Simulation summary

BaTa3O8 in C2/m
functional: BEEF-vdW
volume per atom: 18.3 Å³/atom

monoclinic Sc8Co4SnSb3 in #8
functional: r²SCAN
volume per atom: 19.2 Å³/atom

C2H4Se2 in Pna21
functional: HSE06+D3(BJ)
volume per atom: 15.0 Å³/atom

trigonal CdZn2O3 in #156, +1.5% (10-10) biaxial strain
functional: BEEF-vdW
volume per atom: 14.2 Å³/atom

rhombohedral Ge2S3H2 in #148, -0.75% (0001) biaxial strain
functional: r2SCAN+D3(BJ)
volume per atom: 20.2 Å³/atom

rhombohedral In2Al5Sb6As in #160, -4.5% (0001) biaxial strain
functional: r2SCAN-L
volume per atom: 28.1 Å³/atom

Hf2Ag2ZnF14 in C2/m, at 7.5 GPa
functional: r²SCAN
volume per atom: 12.3 Å³/atom

orthorhombic La2WO6 in #31, -0.75% (001) biaxial strain
functional: GGA-PBEsol
volume per atom: 14.7 Å³/atom
experimental value: unstrained La2WO6 (Pmn21): volume = 15.04 Å³/atom (298 K, diffraction)